Computed values

With GGA-PBEsol, we obtain for tetragonal CrFe in P4/nmm ((2+2) SL) (remark: not the ground state) a crystal density of 8.181 g/cc, a mean nearest-neighbor separation of 2.419 Å, a unit-cell edge length a of 2.830 Å, a c of 5.467 Å, an avg. distance from Cr to its 8 NNs of 2.421 Å and an avg. distance from Fe to its 8 NNs of 2.426 Å.
With GGA-PBEsol, we obtain for Zr2Sn2S4SeTe3 in Cm (1 + 1 superlattice) a crystal density of 5.103 g/cc, a mean nearest-neighbor separation of 2.669 Å, a unit-cell edge length a of 13.04 Å, a lattice constant b of 8.326 Å, a c of 7.220 Å and an angle between the a and c axes of the conventional cell of 123.0 °.
Calculations on orthorhombic Al₂GaP₂As in Imm2 with GGA-PBE yield a crystal density of 3.318 g/cc, a mean nearest-neighbor separation of 2.399 Å, a unit-cell edge length a of 3.949 Å, a lattice constant b of 11.84 Å, a c of 5.576 Å and an avg. distance from Al to its 4 NNs of 2.412 Å.
As measured, SrSeO3 (P21/m) has a = 6.57, b = 5.475, c = 4.455 Å (295 K, combined X-ray and neutron powder diffraction, on the paper's own axes). With GGA-PBEsol, we obtain for monoclinic strontium selenite (SrSeO₃) in P2₁/m a crystal density of 4.737 g/cc, a mean nearest-neighbor separation of 1.889 Å, a unit-cell edge length a of 4.414 Å, a lattice constant b of 5.473 Å, a c of 6.521 Å and an angle between the a and c axes of the conventional cell of 107.3 °.
Calculations on SiGeTeS3 in P1 (1 + 1 superlattice) with GGA-PBE yield a crystal density of 3.252 g/cc, a mean nearest-neighbor separation of 2.233 Å, a unit-cell edge length a of 5.805 Å, a lattice constant b of 6.058 Å, a c of 6.204 Å and an avg. distance from Si to its 3 NNs of 2.151 Å.
With rev-vdW-DF2, we obtain for monoclinic Sn₂Ge₂SSe₂Te in Pm ((4+4) SL) a crystal density of 5.529 g/cc, a mean nearest-neighbor separation of 2.659 Å, a unit-cell edge length a of 4.581 Å, a lattice constant b of 4.052 Å, a c of 22.66 Å and an angle between the a and c axes of the conventional cell of 90.24 °.
With r²SCAN, we obtain for hexagonal LaThAg₄ in P6/mmm ((2+2) SL) a crystal density of 9.312 g/cc, a mean nearest-neighbor separation of 2.956 Å, a unit-cell edge length a of 4.829 Å, a c of 14.17 Å, an avg. distance from Th to its 14 NNs of 3.286 Å and an avg. distance from La to its 14 NNs of 3.390 Å.
With PBE+D3(BJ), we obtain for tetragonal ZnSnO₂ in P4mm ((1+1) SL) a crystal density of 5.351 g/cc, a mean nearest-neighbor separation of 2.076 Å, a unit-cell edge length a of 3.888 Å, a c of 4.436 Å, an avg. distance from Sn to its 4 NNs of 2.238 Å and an avg. distance from Zn to its 4 NNs of 2.021 Å.
With PBE+D3(BJ), we obtain for WSeS in P-6m2 (2 + 2 superlattice) a crystal density of 8.780 g/cc, a mean nearest-neighbor separation of 2.473 Å, a unit-cell edge length a of 3.214 Å, a c of 12.47 Å, an avg. distance from S to its 3 NNs of 2.421 Å and an avg. distance from Se to its 3 NNs of 2.525 Å.
With r²SCAN, we obtain for CdMg3Se2S2 in Pm (2 + 2 superlattice) a crystal density of 3.380 g/cc, a mean nearest-neighbor separation of 2.500 Å, a unit-cell edge length a of 7.179 Å, a lattice constant b of 4.151 Å, a c of 13.43 Å and an angle between the a and c axes of the conventional cell of 90.03 °.
Calculations on YAl2SiGe in P-3m1 (2 + 2 superlattice) with GGA-PBEsol yield a crystal density of 4.052 g/cc, a mean nearest-neighbor separation of 2.593 Å, a unit-cell edge length a of 4.205 Å, a c of 13.04 Å, an avg. distance from Ge to its 4 NNs of 2.532 Å and an avg. distance from Si to its 4 NNs of 2.499 Å.
Calculations on orthorhombic TaVNbCN₂ in Amm2 ((1+1) SL) with r²SCAN yield a crystal density of 9.288 g/cc, a mean nearest-neighbor separation of 2.069 Å, a unit-cell edge length a of 5.649 Å, a lattice constant b of 9.026 Å, a c of 5.117 Å and an avg. distance from Ta to its 6 NNs of 2.165 Å.
Calculations on tetragonal BaPbHfSnO₆ in P4mm ((1+1) SL) with r²SCAN yield a crystal density of 8.719 g/cc, a mean nearest-neighbor separation of 2.203 Å, a unit-cell edge length a of 4.135 Å, a c of 8.218 Å, an avg. distance from Sn to its 6 NNs of 2.058 Å and an avg. distance from Hf to its 6 NNs of 2.070 Å.
Calculations on HfZrAlAsTe2 in P-4m2 (2 + 2 superlattice) with GGA-PBE yield a crystal density of 7.935 g/cc, a mean nearest-neighbor separation of 2.861 Å, a unit-cell edge length a of 3.855 Å, a c of 17.66 Å, an avg. distance from Zr to its 8 NNs of 2.937 Å and an avg. distance from Hf to its 8 NNs of 2.922 Å.
In the lab, Pt (Fm-3m) shows a density of 21.5 g/cm³ (cubic, 298 K) and a = 3.923 Å (cubic, 300 K). With GGA-PBE, we obtain for platinum (Pt) a crystal density of 20.71 g/cc, a mean nearest-neighbor separation of 2.807 Å, a unit-cell edge length a of 3.970 Å and an avg. distance from Pt to its 12 NNs of 2.807 Å.
With GGA-PBE, we obtain for ZrTaMo in Cmmm (1 + 1 superlattice) a crystal density of 10.82 g/cc, a mean nearest-neighbor separation of 2.720 Å, a unit-cell edge length a of 4.946 Å, a lattice constant b of 13.85 Å, a c of 3.297 Å and an avg. distance from Ta to its 14 NNs of 3.132 Å.
Calculations on rhombohedral Pb₃CdS₄ in R3̄m with GGA-PBEsol yield a crystal density of 7.428 g/cc, a mean nearest-neighbor separation of 2.864 Å, a unit-cell edge length a of 4.087 Å, a c of 39.97 Å and an avg. distance from S to its 6 NNs of 2.891 Å.
Calculations on orthorhombic Ti₂TaVMo₂ in Imm2 ((1+1) SL) with GGA-PBEsol yield a crystal density of 8.991 g/cc, a mean nearest-neighbor separation of 2.687 Å, a unit-cell edge length a of 5.029 Å, a lattice constant b of 5.277 Å, a c of 7.232 Å and an avg. distance from Ta to its 16 NNs of 3.047 Å.
With GGA-PBEsol, we obtain for monoclinic W₆ReMo in P2/m ((1+1) SL) a crystal density of 18.53 g/cc, a mean nearest-neighbor separation of 2.709 Å, a c of 10.30 Å, an angle between the a and c axes of the conventional cell of 95.02 °, an avg. distance from Re to its 8 NNs of 2.719 Å and an avg. distance from Mo to its 8 NNs of 2.724 Å.
With PBE+D3(BJ), we obtain for trigonal ordered ZrS₀.₅Se₁.₅ in P3m1 a crystal density of 5.265 g/cc, a mean nearest-neighbor separation of 2.642 Å, a unit-cell edge length a of 3.714 Å, a c of 11.92 Å and an avg. distance from Zr to its 6 NNs of 2.654 Å.
With GGA-PBEsol, we obtain for tetragonal BaSrNbTiO₆ in P4mm ((1+1) SL) a crystal density of 5.995 g/cc, a mean nearest-neighbor separation of 2.142 Å, a unit-cell edge length a of 4.001 Å, a c of 7.989 Å, an avg. distance from Sr to its 12 NNs of 2.802 Å and an avg. distance from Ba to its 12 NNs of 2.856 Å.
Calculations on trigonal HfTiMo₂CN₃ in P3m1 ((2+2) SL) with GGA-PBE yield a crystal density of 9.192 g/cc, a mean nearest-neighbor separation of 2.195 Å, a unit-cell edge length a of 2.946 Å, a c of 22.70 Å, an avg. distance from Ti to its 6 NNs of 2.183 Å and an avg. distance from Hf to its 6 NNs of 2.281 Å.
With GGA-PBEsol, we obtain for Pb2Sn2S2TeSe in Pc (2 + 2 superlattice) a crystal density of 7.069 g/cc, a mean nearest-neighbor separation of 2.902 Å, a unit-cell edge length a of 7.344 Å, a lattice constant b of 8.499 Å, a c of 7.365 Å and an angle between the a and c axes of the conventional cell of 109.5 °.
With GGA-PBEsol, we obtain for trigonal ordered Hg₀.₅Zn₀.₅S in P3m1 a crystal density of 6.165 g/cc, a mean nearest-neighbor separation of 2.378 Å, a unit-cell edge length a of 3.948 Å, a c of 6.587 Å and an avg. distance from Hg to its 4 NNs of 2.518 Å.
Calculations on orthorhombic AgPd in Pmmm ((3+3) SL) with GGA-PBE yield a crystal density of 10.81 g/cc, a mean nearest-neighbor separation of 2.798 Å, a unit-cell edge length a of 2.850 Å, a lattice constant b of 4.028 Å, a c of 8.599 Å and an avg. distance from Ag to its 12 NNs of 2.874 Å.
With r2SCAN+rVV10, we obtain for Nb2MoWS2Se6 in Pm (2 + 2 superlattice) a crystal density of 6.673 g/cc, a mean nearest-neighbor separation of 2.502 Å, a unit-cell edge length a of 5.812 Å, a lattice constant b of 3.359 Å, a c of 25.58 Å and an angle between the a and c axes of the conventional cell of 90.00 °.
Calculations on hexagonal ordered Zr₀.₅Ti₀.₅ in P6̄m2 ((3+3) SL) with GGA-PBEsol yield a crystal density of 5.923 g/cc, a mean nearest-neighbor separation of 2.914 Å, a unit-cell edge length a of 3.037 Å, a c of 14.65 Å, an avg. distance from Zr to its 12 NNs of 3.087 Å and an avg. distance from Ti to its 12 NNs of 2.957 Å.
With GGA-PBEsol, we obtain for PdPtSi2 in P21/m (3 + 3 superlattice) a crystal density of 10.08 g/cc, a mean nearest-neighbor separation of 2.425 Å, a unit-cell edge length a of 5.963 Å, a lattice constant b of 3.550 Å, a c of 16.70 Å and an angle between the a and c axes of the conventional cell of 90.04 °.
With GGA-PBE, we obtain for MnFeS2O8 in Amm2 (2 + 2 superlattice) a crystal density of 3.395 g/cc, a mean nearest-neighbor separation of 1.588 Å, a unit-cell edge length a of 13.60 Å, a lattice constant b of 5.340 Å, a c of 8.162 Å and an avg. distance from Mn to its 6 NNs of 2.218 Å.
With r²SCAN, we obtain for hexagonal ordered CdTe₀.₅Se₀.₅ in P6₃mc a crystal density of 5.594 g/cc, a mean nearest-neighbor separation of 2.704 Å, a unit-cell edge length a of 4.488 Å, a c of 14.68 Å and an avg. distance from Te to its 4 NNs of 2.809 Å.
With GGA-PBE, we obtain for orthorhombic ordered Zr₀.₅Hf₀.₅O₂ in Cmmm a crystal density of 7.166 g/cc, a mean nearest-neighbor separation of 2.100 Å, a unit-cell edge length a of 6.896 Å, a lattice constant b of 6.911 Å, a c of 3.245 Å and an avg. distance from Zr to its 6 NNs of 2.115 Å.
With GGA-PBEsol, we obtain for tetragonal GaBP₂O₈ in P4̄ ((1+1) SL) a crystal density of 2.995 g/cc, a mean nearest-neighbor separation of 1.536 Å, a unit-cell edge length a of 4.522 Å, a c of 7.334 Å, an avg. distance from Ga to its 4 NNs of 1.811 Å and an avg. distance from B to its 4 NNs of 1.483 Å.